Simulation summary

compound, space group, case, functional, remark, result, measured
TaNb2CN2, Amm2, -, GGA-PBEsol, without LO-TO splitting, highest optical phonon frequency at Γ 638 cm⁻¹, -
Nb2Ru, I4/mmm, -, rMS-RPBEl, -, E_form -0.21 eV/atom, -
TaWS2Se2, P3m1, -, r2SCAN+D3(BJ), -, electronic density of states near the Fermi level (within about 0.2 eV) 0.417 states/eV per atom, -
LuScV2O8, I-4, -, PET-OMat-S (machine-learned potential), -, cell volume per atom 11.2 A^3/atom, -
Rh, P63/mmc, +1% (0001) biaxial strain, r2SCAN+SOC, -, cell volume per atom 13.9 A^3/atom, unstrained Rh (Fm-3m): volume 13.75 Å³/atom (diffraction)
HfTiGeSi3, C2, -, r²SCAN, -, electron-phonon resistivity at 300 K 13.2 μΩ cm, -
SiRu2O6, P-31m, -, SevenNet-l3i5 (machine-learned potential), without LO-TO splitting, highest optical phonon frequency at Γ 827 cm⁻¹, -
LaScCo4Ni2C2, I4/mmm, -, GGA-PBEsol, doubtful: the cell and its end members may not have kept one structure, mixing energy relative to ScCo2NiC and LaCo2NiC in the P4/mmm structure 24.35 meV per atom, -